r2SCAN+U+rVV10 predicts that Mn$_3$Pb$_2$O$_8$ in #12 has a volume of 13 A^3/atom. PBE predicts that inverse Heusler CoFe$_2$Ge has a volume of 12 A^3/atom. r2SCAN+D4 predicts that FeOCl-type titanium nitride iodide has a volume of 21 A^3/atom. Experimentally, TiNI (Pmmn) has a volume of 20.68 Å³/atom (diffraction). PBE gives BiLaBa$_2$Se$_2$ in #139 a volume of 37 A^3/atom. r2SCAN+U gives MgMn$_2$O$_4$ (magnesium manganese(III) oxide) in #74 a volume of 11 A^3/atom. Experimentally, MgMn2O4 (I41/amd) has a volume of 10.88 Å³/atom (diffraction). PBE gives SnLi$_8$As in #166 a volume of 17 A^3/atom. r²SCAN predicts that Al$_3$GaN$_4$ in #156 has a volume of 11 A^3/atom. r²SCAN predicts that TcTiSi in #62 has a volume of 14 A^3/atom. r²SCAN predicts that Al$_4$VSc in #216 (spin-paired calculation) has a volume of 16 A^3/atom. r²SCAN predicts that Tl3VO4 in Pmn21 has a volume of 20 A^3/atom. PBE predicts that GaAuMg in #189 has a volume of 18 A^3/atom. As measured, it has a volume of 17.62 Å³/atom (296 K, diffraction). r²SCAN gives Tc$_3$P in #82 a volume of 13 A^3/atom. r2SCAN+U predicts that FeSiO$_3$ (iron(II) metasilicate) in #15 has a volume of 11 A^3/atom. In the lab, FeSiO3 (Pbca) shows a volume of 10.94 Å³/atom (diffraction). r2SCAN+D4 gives α-cupric iodate a volume of 14 A^3/atom. r²SCAN predicts that SnPtY$_2$ in #11 has a volume of 25 A^3/atom. PBE gives Os$_3$ReNb$_4$ in #229 a volume of 16 A^3/atom.